Computed values

Task: estimate the DFT (PBEsol) result for V6AlSn in Pm-3.
Answer: volume 14.1 Å³/atom

Q: What does HSE06 hybrid DFT give for In5N4P in R3m, rhombohedral (uniaxial strain ∥ [0001]: -0.75%)?
A: The volume is 17.1 Å³/atom.

Q: What does HSE06 hybrid DFT give for Na2InGaSe4 in I-4, tetragonal (0.5 GPa)?
A: The volume is 28.3 Å³/atom.

Q: What does r2SCAN meta-GGA give for Sc2HfTe4 in Cmmm, orthorhombic (under biaxial strain of +1% in the (001) plane)?
A: The volume is 28.5 Å³/atom.

Task: estimate the HISS result for La4Ga2Pb3Ge3 in C2, monoclinic.
Answer: volume 27.2 Å³/atom

Q: What does DFT (PBEsol) give for MgZn4S5 in I-4, tetragonal?
A: The volume is 19.9 Å³/atom.

Q: What does MACE-MPA-0 (machine-learned potential) give for HfV5C3N3 in P3m1, trigonal?
A: The volume is 9.4 Å³/atom.

Q: What does r2SCAN meta-GGA give for beta-MoGe2 in I4/mmm (-1.6% uniaxial strain along [001])?
A: The volume is 14.9 Å³/atom.
In experiments on unstrained MoGe2 (Pnma), the volume is 15.65 Å³/atom (diffraction).

Task: estimate the DFT (PBEsol) result for MgTiIrGa in F-43m, cubic.
Answer: volume 14.7 Å³/atom

Task: estimate the SCAN+rVV10 result for YAsO3 in R3m, rhombohedral.
Answer: volume 17.1 Å³/atom

Task: estimate the DFT (PBEsol) result for AuNiO2 in R-3m, rhombohedral.
Answer: volume 11.2 Å³/atom

Task: estimate the rVV10 result for Pb3Sn3SeS5 in Cm, monoclinic.
Answer: volume 27.8 Å³/atom

Q: What does DFT (PBEsol) give for Cs2SrZnI2Br4 in I4/mmm, tetragonal?
A: The volume is 36.9 Å³/atom.

Q: What does HSE06+D3(BJ) give for LiHgBr3 in C2/m, monoclinic?
A: The volume is 27.8 Å³/atom.

Task: estimate the r2SCAN+SOC result for In3AuBi4 in I-42m.
Answer: volume 37.4 Å³/atom

Q: What does r2SCAN meta-GGA give for MgY2Cd in P4mm?
A: The volume is 27.1 Å³/atom.

Q: What does r2SCAN meta-GGA give for Ga2ZnSnN4 in Pm, monoclinic?
A: The volume is 12.5 Å³/atom.

Task: estimate the DFT-LDA result for MgLa2Al in P4/mmm, tetragonal.
Answer: volume 27.2 Å³/atom

Task: estimate the DFT-LDA result for NiCuAl2 in Fm-3m.
Answer: volume 11.9 Å³/atom

Q: What does vdW-DF2 give for Ti2W in I4/mmm (-3% biaxial strain in the (001) plane)?
A: The volume is 17.0 Å³/atom.

Task: estimate the HISS+SOC result for Ge4SiC3 in P3m1, trigonal.
Answer: volume 14.6 Å³/atom

Task: estimate the HSE06+D3(BJ) result for AlInSi2S6 in Cm, monoclinic (uniaxial strain ∥ [100]: +2.4%).
Answer: volume 20.2 Å³/atom

Task: estimate the SCAN+rVV10 result for Mg4RhAg in P4/mmm, tetragonal.
Answer: volume 17.5 Å³/atom

Task: estimate the HSE06 hybrid DFT result for Na2BaSnCl6 in R3, rhombohedral.
Answer: volume 30.0 Å³/atom

Q: What does HISS give for YSi2 in P6/mmm?
A: The volume is 18.7 Å³/atom.
When it is measured, the volume is 17.53 Å³/atom (diffraction).

Task: estimate the PET-OMat-S+D3(BJ) (machine-learned potential) result for CaSnO3 in Cmcm (-2% uniaxial strain along [100]).
Answer: volume 12.2 Å³/atom
In experiments on unstrained CaSnO3 (Pm-3m), the volume is 10.97 Å³/atom (diffraction).

Q: What does HSE06 hybrid DFT give for CoAgInSe3 in Cm, monoclinic (remark: not the ground state)?
A: The volume is 26.3 Å³/atom.

Q: What does r2SCAN meta-GGA give for TaNb5 in Cmmm, orthorhombic?
A: The volume is 18.0 Å³/atom.

Q: What does PET-OMat-S (machine-learned potential) give for InGa3BBi5 in R3m, rhombohedral?
A: The volume is 32.4 Å³/atom.

Task: estimate the optB88-vdW result for Rh2GaGe in Fm-3m, cubic.
Answer: volume 14.3 Å³/atom

Q: What does r2SCAN+rVV10 give for TeSe2 in C2, monoclinic (under biaxial strain of -0.75% in the (010) plane)?
A: The volume is 28.7 Å³/atom.

Task: estimate the LAK result for Pd3CuIn2 in P4/mmm, tetragonal.
Answer: volume 17.3 Å³/atom